Crystal	Symmetry	System	Theory	Remark	Result	experimental value
monoclinic Hg₃MgS₂Te₂	Pm	-	SevenNet-l3i5 (machine-learned potential)	without LO-TO splitting	highest phonon wavenumber at q = 0 (without LO–TO splitting) 306 1/cm	-
rhombohedral ThSrCl₆	R3̄	+2.25% shear strain between [11-20] and [0001]	DFT (PBEsol)	-	ε(0) 7.5	-
cubic CuPd₂Zn	Fm3̄m	-	AM05	without LO-TO splitting	highest phonon wavenumber at q = 0 (without LO–TO splitting) 221 1/cm	-
monoclinic Cd₂Ag₄Si₂Se₇S	Pm	-	hybrid DFT (HSE06)	-	calculated band gap 1.49 eV	-
TlGeGaF6	P3	on the lattice of TlSnGaF6	hybrid DFT (HSE06)	-	calculated direct band gap 5.889 eV	-
monoclinic lutetium orthotantalate (LuTaO₄)	P2/c	-	MACE-MPA-0 (machine-learned potential)	-	volume per atom 12.6 A^3/atom	volume 11.92 Å³/atom (diffraction)
tetragonal SnGa₂ZnN₄	I4̄2m	-	DFT (PBEsol)	-	elastic Debye temperature θ_D 519.3 K	-
orthorhombic black elemental phosphorus	-	+1.5% shear strain between [100] and [001]	DFT (LDA)	-	minimum optical phonon frequency ω_min at the Γ point (imaginary modes negative) 107.1 1/cm	-
orthorhombic tin(II) oxide (SnO)	Pmn2₁	+0.75% shear strain between [100] and [010]	rVV10	without LO-TO splitting	highest phonon wavenumber at q = 0 (without LO–TO splitting) 460 1/cm	-
trigonal Ti₅HfC₃	P31m	-	GFN1-xTB (tight binding)	without LO-TO splitting	highest phonon wavenumber at q = 0 (without LO–TO splitting) 591 1/cm	-
rhombohedral In₂Sc₂YN₅	R3̄m	-2.25% biaxial strain in the (0001) plane, other dimensions held	hybrid DFT (HSE06)	-	calculated band gap 2.32 eV	-
orthorhombic ordered AlAs₀.₇₅Sb₀.₂₅	Pmm2	at 3 GPa	PBEsol+D3(BJ)	-	calculated band gap 0.67 eV	-
tetragonal Co₂IrGeSi₂	P4mm	-	DFT (LDA)	-	volume per atom 11.7 A^3/atom	-
trigonal zinc titanium nitride (ZnTiN₂)	P3m1	-	LC-ωPBE	-	calculated band gap 6.87 eV	-
α-gallia	R3̄c	+3% biaxial strain in the (10-10) plane	optB88-vdW	-	E_strain 17.79 meV/atom; direction-averaged in-plane stress σ_ip (positive for tension) 8.885 GPa	-
cubic iron monosilicide (FeSi)	Pm3̄m	+1% biaxial strain in the (111) plane	DFT (r2SCAN)	-	minimum optical phonon frequency ω_min at the Γ point (imaginary modes negative) 313.7 1/cm	-